Calculated properties

r2SCAN+rVV10 run on NaAgPb2Cl6 (R3) finished: volume per atom = 27.7 Å3/atom
r²SCAN run on Nb2CN (R-3m) finished: volume per atom = 11.1 Å3/atom
GGA-PBEsol run on Cu₂Pd₂SnZn₃ (R3̄m) finished: volume per atom = 14.2 Å3/atom
r²SCAN run on Ca2PdTiO6 (C2/m) finished: volume per atom = 11.1 Å3/atom
r²SCAN run on Al₃Pt₁₇Tm₄ (Cm) finished: volume per atom = 16.1 Å3/atom
r²SCAN run on Al₃B₆Cr₈ (Cmmm) finished: volume per atom = 10.0 Å3/atom
HSE run on Al₂BiLaO₆ (R3) finished: volume per atom = 10.9 Å3/atom
r²SCAN run on RbNa4SnSb (R3m) finished: volume per atom = 31.5 Å3/atom
r2SCAN+rVV10 run on F₂OTi (P4mm) finished: volume per atom = 14.2 Å3/atom
r²SCAN run on Ba₄Cu₇P₁₃Si₃ (R3c) finished: volume per atom = 18.8 Å3/atom
r²SCAN run on H₄PdRa₂ (Cmc2₁) finished: volume per atom = 19.9 Å3/atom
r²SCAN run on YbGa3 (Pm-3m) finished: volume per atom = 18.4 Å3/atom
optB86b-vdW run on ordered Mg₀.₅Hg₀.₅Br₂ (R3̄m) finished: volume per atom = 28.3 Å3/atom
r²SCAN run on LiNiRuGe (P42/mmc) finished: volume per atom = 11.9 Å3/atom
r2SCAN+rVV10 run on CNa₃ (P3̄) finished: volume per atom = 29.7 Å3/atom
HSE run on AsPO4 (P21) finished: volume per atom = 13.4 Å3/atom; vs lab value: AsPO4 (Pnma): volume = 12.71 Å³/atom (diffraction)